DFT results

compound	space group	system	theory	remark	result	expt.
SnMnCa<sub>2</sub>Se<sub>4</sub>	P2/m, monoclinic	neutral V<sub>Ca</sub> center (site 2 of 2), periodic cell with 32 atoms	DD-RSH-CAM	doubtful: the moment doesn't fit the electron count, so bands are partly filled on this k-mesh	theoretical largest E<sub>g</sub> near the Fermi energy 1.904 eV; theoretical HOMO-LUMO energy gap ΔE<sub>HL</sub> 0.000 eV; cell spin magnetic moment 19 Bohr magnetons; maximum spin magnetic moment on a single atom 4.670 Bohr magnetons	-
Co<sub>2</sub>Fe<sub>7</sub> (10-10) surface	P-3m1, trigonal	3.4-Å-thick slab	MEAM (force field)	-	surface energy σ 2.47 J/m^2	-
stannite-type HgCu<sub>2</sub>GeS<sub>4</sub>	-	Te<sub>Cu</sub> center, 1-in-10 replacement	r2SCAN	-	length of lattice vector a 5.575 Å; lattice parameter c 10.58 Å; relative variation of the volume per atom 3.228 %	-
Zr<sub>2</sub>N<sub>2</sub>Se	P6<sub>3</sub>/mmc, hexagonal	Ge<sub>N</sub> center, 1-in-16 replacement	r2SCAN	-	theoretical largest E<sub>g</sub> near the Fermi energy 0.364 eV; theoretical HOMO-LUMO energy gap ΔE<sub>HL</sub> 0.000 eV	-
Mo<sub>2</sub>WTa	Immm, orthorhombic	-	r2SCAN+SOC	-	formation energy from the elements -0.10 eV/atom	-
GaNbHf<sub>2</sub>	-	(110) film, approximately 7 Å thick, with Zn on the outermost Ga sites	LDA	-	work function 4.52 eV	-
Pb<sub>2</sub>AcNaS<sub>4</sub>	I-4m2, tetragonal	-	SevenNet-l3i5 (machine-learned potential)	-	G<sub>H</sub> 26.00 GPa; E<sub>VRH</sub> 66.15 GPa; elastic stiffness constant C<sub>11</sub> 105.1 GPa; elastic stiffness constant C<sub>12</sub> 19.42 GPa; elastic stiffness constant C<sub>13</sub> 20.02 GPa; elastic stiffness constant C<sub>33</sub> 106.3 GPa	-
CrAl	Pnma	neutral Cr vacancy (next to 10 Al and 4 Cr), 32-atom cell	PBEsol	doubtful	theoretical HOMO-LUMO energy gap ΔE<sub>HL</sub> 0.000 eV	-
Rh<sub>2</sub>IrW	Amm2, orthorhombic	Nb<sub>W</sub> center (site 2 of 2), 1-in-8 replacement	r2SCAN+SOC	-	D(E) averaged from about 0.4 eV below to about 0.4 eV above E<sub>F</sub> 0.625 states/eV per atom	-
CuAg (110) surface	P4/mmm, tetragonal	6.1-Å-thick slab	r2SCAN	-	average distance from each atom to its closest neighbor 2.588 Å; film thickness measured between the outermost atomic centers 4.106 Å; minimum nearest-neighbour distance 2.383 Å	-
Sn<sub>2</sub>Lu	-	(001) film, approximately 8 Å thick, with Y on the outermost Lu sites	HSE12s	-	work function 3.85 eV	-
PtPd<sub>3</sub>Ti<sub>4</sub>	Fmm2, orthorhombic	-	r2SCAN	-	average volume per atom 15.5 A^3/atom	-
AlCu<sub>2</sub>Co (11-20) surface	R3m, rhombohedral	5.2-Å-thick slab	HSE06	doubtful: it includes the strain energy of another functional's geometry	surface energy σ 1.44 J/m^2	-
TiSn<sub>2</sub>O<sub>4</sub>	P4<sub>2</sub>/mbc, tetragonal	-	SCAN	doubtful: it includes the strain energy of another functional's geometry	formation energy from the elements -2.25 eV/atom	-
ordered Ga<sub>0.25</sub>Al<sub>0.75</sub>P<sub>0.75</sub>Sb<sub>0.25</sub>	P3m1, trigonal	neutral V<sub>Al</sub> center (next to 4 P), periodic cell with 32 atoms	optB86b-vdW	doubtful: the moment doesn't fit the electron count, so bands are partly filled on this k-mesh	theoretical largest E<sub>g</sub> near the Fermi energy 0.280 eV; theoretical HOMO-LUMO energy gap ΔE<sub>HL</sub> 0.000 eV	-
ordered MgGa<sub>0.5</sub>Al<sub>0.5</sub>InO<sub>4</sub>	Cm, monoclinic	-	RS-DDH	-	median of the energy distribution of optical transitions 12.41 eV	-
Pd<sub>2</sub>Sc<sub>3</sub> (110) surface	P4/mmm, tetragonal	9.2-Å-thick slab	HSE06	-	theoretical energy gap 0.00 eV	-
ordered PbS<sub>0.2</sub>Se<sub>0.4</sub>Te<sub>0.4</sub>	C2/m, monoclinic	-	PET-MAD-S 1.6 (machine-learned potential)	-	elastic stiffness constant C<sub>44</sub> 36.93 GPa; Hill-averaged Poisson ratio 0.288; longitudinal sound velocity v<sub>l</sub> (polycrystalline) 3.070 km/s; transverse sound velocity v<sub>t</sub> of the polycrystalline aggregate 1.675 km/s; θ<sub>D</sub> from elastic constants 176.8 K	-
MgBaS<sub>2</sub>	Pnma, orthorhombic	-	TASK	-	theoretical lowest direct bandgap 3.878 eV	-
CrHfN	P4/nmm, tetragonal	Fe<sub>Cr</sub> center, 1-in-8 replacement	PBEsol	-	substitutional energy 0.23 eV	-
In2Al2PSb3	Cm	(010) surface, 10.9 Å film	r2SCAN	-	electron affinity χ 4.09 eV	-
VPd2NiGe2	P21/m	-	PBEsol	-	formation energy from the elements -0.38 eV/atom	-
Ga<sub>2</sub>Ti<sub>6</sub>P	P-62m, hexagonal	Zr<sub>Ti</sub> center (12-fold site), 1-in-18 replacement	HSE06	-	substitutional energy 0.53 eV	-
CrV<sub>8</sub> (101) surface	I4/mmm, tetragonal	5.6-Å-thick slab	HISS	doubtful: it includes the strain energy of another functional's geometry	surface energy σ 2.84 J/m^2	-
CdBeSe<sub>2</sub> (110) surface	Pmc2<sub>1</sub>, orthorhombic	13.5-Å-thick slab	r2SCAN+D3(BJ)-ATM	-	electron affinity χ 3.61 eV	-
SnCdK<sub>2</sub>S<sub>4</sub> (100) surface	I-4, tetragonal	18.1-Å-thick slab	vdW-DF2	-	E<sub>vac</sub> − E<sub>VBM</sub> 6.04 eV	-
CoRhSr<sub>2</sub>Si<sub>2</sub>	P-4m2, tetragonal	neutral Co<sub>Si</sub> center, 24-atom supercell, elemental reference states	vdW-DF	doubtful: it includes the strain energy of another functional's geometry	energy of formation 2.78 eV	-
Mn3Si	Fm-3m	Fe substituting for Si, 1 in 8	r2SCAN	doubtful: the cells may be in different spin or electronic states, so their differences needn't come from the stated change	D(E) averaged from about 0.4 eV below to about 0.4 eV above E<sub>F</sub> 0.565 states/eV per atom; spin polarisation of the electronic states near the Fermi level 95.06 %; cell spin magnetic moment 12 Bohr magnetons; maximum spin magnetic moment on a single atom 3.244 Bohr magnetons	-
Cd3Hg2Te5	Cm	neutral Te vacancy (next to 3 Cd and 1 Hg), 30-atom cell	HSE06	-	average outward displacement of the defect's nearest neighbors -0.166 Å; maximum host-atom displacement 2.274 Å	-
Rh<sub>2</sub>CaGe<sub>2</sub> (100) surface	P4/nmm, tetragonal	8.4-Å-thick slab	PBEsol	-	surface energy σ 1.29 J/m^2	-
titanium ditelluride (TiTe<sub>2</sub>)	R-3m, rhombohedral	sheet, thickness 1 layer	r2SCAN+D3(BJ)	-	work function 4.92 eV	TiTe2 (1T-CdI2 type, P-3m1): work function 5.5 eV ((001) face, very-low-energy electron diffraction)
Ta2Mo3	P4/mmm	(001) surface, 8.0 Å film	HSE06	-	work function 3.71 eV	-